triclinic KPOF5 (P-1)
functional: r²SCAN+rVV10
shear modulus: 11 GPa
Young's modulus: 29 GPa

orthorhombic V2IClF4 (Pmma)
functional: r²SCAN+U+rVV10
volume: 19.0 Å³/atom

Hf2TiGeO8 (I-4)
functional: r2SCAN
theoretical band gap: 3.70 eV

orthorhombic tungsten trioxide (Aea2)
functional: HSE06
volume: 14.0 Å³/atom
observed: WO3 (P21/c): volume = 13.22 Å³/atom (diffraction)

trigonal NaMnTe2 (P-3m1)
functional: r2SCAN
volume: 27.1 Å³/atom

orthorhombic Y5Bi2O6F9 (Cmc21)
functional: r2SCAN
density: 6.04 g/cm³
energy above competing phases: 11 meV/atom
cohesive energy: 5.90 eV/atom

monoclinic BaNi3O6 (C2/m)
functional: r2SCAN
formation energy: -1.50 eV/atom

hexagonal Zr5Sn3B (P63/mcm)
functional: r2SCAN
density: 7.40 g/cm³
energy above competing phases: -32 meV/atom
cohesive energy: 5.68 eV/atom
states at Fermi level: 0.54 per eV per atom

monoclinic actinium oxide (C2/m)
functional: PBEsol
bulk modulus: 103 GPa

tetragonal HgGaAlSiAs4 (I-4)
functional: HSE06
theoretical band gap: 0.92 eV

rhombohedral NaGaSnP2 (R3m)
functional: HSE06
net magnetic moment: 0.00 μB/atom

Bi2ZnTiO6 (Pc)
functional: r2SCAN
formation energy: -1.96 eV/atom